DFT results

| Formula | Symmetry | Case | Theory | Result | experimental value |
|---|---|---|---|---|---|
| Cu2PbO2 | C2/c | -0.75% biaxial strain in the (010) plane | DFT-PBEsol | calculated electronic band gap 0.56 eV | unstrained Cu2PbO2 (C2/c): band gap = 1.7 eV (powder, optical measurement) |
| rhombohedral elemental antimony | R-3m, rhombohedral | uniaxial ε_[11-20] = +2%, ε_⊥ = 0 | DFT-PBE | strain-induced change in total energy 3.196 meV per atom; uniaxial stress (+ tensile, − compressive) 1.626 GPa | - |